Simulation summary

Task: estimate the SevenNet-0 (machine-learned potential) result for Ag2SrS2 (space group I41/amd).
Answer: average volume per atom 24.6 Å³ per atom

Q: What does rVV10 give for C18H8B2N4O4 (space group P-1) (at 3 GPa)?
A: The average volume per atom is 9.6 Å³ per atom.
As measured, C18H8B2N4O4 (P-1) at ambient pressure has a volume of 11.64 Å³/atom (173 K, diffraction).

Task: estimate the r2SCAN result for ZrTiAs2Se2 (space group C2/c).
Answer: average volume per atom 19.4 Å³ per atom

Task: estimate the PBEsol result for RuIn3 (space group P42/mnm) (-1.5% biaxial strain in the (110) plane).
Answer: average volume per atom 21.5 Å³ per atom

Task: estimate the r2SCAN result for Ca2NCl (space group R-3m).
Answer: average volume per atom 19.0 Å³ per atom

Q: What does PET-OMat-S (machine-learned potential) give for Pd4AuDy (space group F-43m)?
A: The average volume per atom is 17.7 Å³ per atom.

Task: estimate the HSE06 result for Y4P3Bi (space group Pm-3m).
Answer: average volume per atom 24.9 Å³ per atom

Task: estimate the PET-OMat-S (machine-learned potential) result for Si5Ge6C (space group P3m1) (uniaxially strained by -0.75% along [0001]).
Answer: average volume per atom 20.3 Å³ per atom